First-principles data

[AM05] rock-salt NbN: G_iso = 143 GPa, tensile modulus (isotropic) = 376 GPa, ν (polycrystalline) = 0.314, stiffness matrix element C11 = 748 GPa, stiffness matrix element C12 = 132 GPa, stiffness matrix element C13 = 132 GPa; vs measured: shear modulus = 165 GPa (Voigt average of elastic constants measured by neutron scattering), Young's modulus = 400 GPa (sound velocity), Poisson's ratio = 0.26 (sound velocity), C11 = 608 GPa (295 K, neutron scattering), C12 = 134 GPa (295 K, neutron scattering)
[vdW-DF2] crednerite (CuMnO2): unit-cell parameter a = 5.877 Å, unit-cell parameter b = 2.942 Å, c-axis length = 6.024 Å, angle between the a and c axes = 104.10 degrees; vs measured: a = 5.592, b = 2.883, c = 5.892 Å (on the paper's own axes)
[PBE+D3] spinel ZnGa2O4 (Fd-3m): volume per atom = 11 Å³ per atom
[OFR2] monoclinic CrF2 (P2_1/c, no. 14): calculated E_g = 1.4 eV
[PBEsol] monoclinic Ag2MoI4O14 (C2/c, no. 15): formation energy = -0.7 eV per atom
[HSE06+D3] wurtzite-stannite Li2CdGeS4: calculated E_g (direct) = 3.63 eV; vs measured: band gap = 3.1 eV
[HSE06+D3] orthorhombic BaEu2ZnO5 (Pnma, no. 62): unit-cell parameter a = 12.382 Å, unit-cell parameter b = 5.719 Å, c-axis length = 7.106 Å; vs measured: a = 7.179, b = 12.536, c = 5.791 Å (orthorhombic green phase (BaY2CuO5 type), (Pbnm setting, x-ray powder Rietveld refinement, on the paper's own axes)
[PBE] InGaO3 II: unit-cell parameter a = 3.366 Å, c-axis length = 12.212 Å; vs measured: a = 3.31, c = 12.039 Å (diffraction)
[SCAN] cubic SrTiO3 (remark: without LO-TO splitting): highest Γ-point phonon frequency = 547 cm^-1; vs measured: highest zone-centre phonon = 546 cm⁻¹ (cubic perovskite, earlier experimental reports)
[PBE] orthorhombic RbCuZrSe3 (Cmcm, no. 63): unit-cell parameter a = 3.932 Å, unit-cell parameter b = 15.603 Å, c-axis length = 10.248 Å; vs measured: a = 3.895 Å (single crystal, 293 K, single-crystal X-ray diffraction, on the paper's own axes)
[revPBE] olivine LiMnPO4 (remark: in its own antiferromagnetic order): magnetic moment = 0.0 Bohr magnetons per atom
[RPA] orthorhombic PbB4O7 (Pmn2_1, no. 31), geometry optimized with r2SCAN: cohesive energy (E_c) = 6.01 eV per atom